SnMoS4 (space group P-6m2, hexagonal), biaxial ε_∥ = -0.75%, (0001) plane / PBEsol0 / calculated minimum vertical band gap: 2.486 eV
Mg2ScTa (space group Pmm2, orthorhombic), biaxial ε_∥ = +2%, (001) plane / DFT (PBEsol) / a-axis length: 2.959 angstrom / b lattice parameter: 5.380 angstrom / c-axis lattice parameter: 5.167 angstrom / calculated density: 5.541 g/cm^3 / mean nearest-neighbour distance: 2.932 angstrom / minimum distance from Ta to its nearest neighbors: 2.959 angstrom
In2GaAl3N6 (space group Cm, monoclinic) / PET-MAD-S 1.6 (machine-learned potential) / V/N: 12.1 Å^3/atom
CoNiCuAl (space group P4mm, tetragonal) / DFT (PBEsol) / V/N: 11.4 Å^3/atom
ZrNi6Si6 (space group P6/mmm, hexagonal), +1.5% strain applied along the [0001] axis / revTPSS / D(E) averaged from about 0.4 eV below to about 0.4 eV above E_F: 0.585 states/eV per atom
Sn7Si5 (space group Cm, monoclinic) / DFT (PBE) / calculated band gap: 0.00 eV
RbO (space group P-62m, hexagonal) / DFT (PBEsol) / calculated density: 4.090 g/cm^3 / mean nearest-neighbour distance: 2.136 angstrom / a-axis length: 7.334 angstrom / c-axis lattice parameter: 5.307 angstrom / ⟨d⟩ from the Rb site to its 6 NNs: 2.851 angstrom [experiment: RbO (orthorhombic, Immm): density 3.8 g/cm³ (298 K)]
zinc-blende InAs / GFN1-xTB (tight binding) / V/N: 28.2 Å^3/atom [experiment: volume 27.79 Å³/atom (diffraction)]
TaWS4, nanosheet, strained +1.5% along both in-plane axes / DFT (PBE) / D(E) averaged from about 0.2 eV below to about 0.2 eV above E_F: 0.382 states/eV per atom
AlB3N3P (space group Cm, monoclinic), biaxial ε_∥ = +2%, (001) plane / DFT (PBEsol) / V/N: 10.2 Å^3/atom
AsSbSe2Te (space group R3m, rhombohedral) / PBE+D3(BJ) / calculated density: 6.233 g/cm^3 / mean nearest-neighbour distance: 2.780 angstrom / a-axis length: 3.988 angstrom / ⟨d⟩ from the As site to its 3 NNs: 2.674 angstrom
Sn2PtS6 (space group P-3m1) / PBE+D3(BJ) (remark: doubtful) / orientationally averaged effective hole mass (harmonic average): 1.612 m_e
InGa2AlO6 (space group Cm, monoclinic), biaxial ε_∥ = +1%, (001) plane / mBJ / calculated band gap: 4.36 eV
HgCdSe2 (space group P3m1, trigonal), in the HgZnSe2 lattice / DFT (PBEsol) (remark: without LO-TO splitting) / highest phonon wavenumber at q = 0 (without LO–TO splitting): 220 cm⁻¹
Sr2Zn4TlIn (space group R-3m, rhombohedral) / PET-OMAD-S (machine-learned potential) / G_Hill: 15.89 GPa / Hill Young's modulus E_H: 42.20 GPa / C11: 62.78 GPa / C12: 30.61 GPa / C13: 29.41 GPa / C33: 63.80 GPa
LuYO3 (space group P3m1, trigonal), P = 10 GPa / PW91 / effective mass of electrons: 0.82 m_e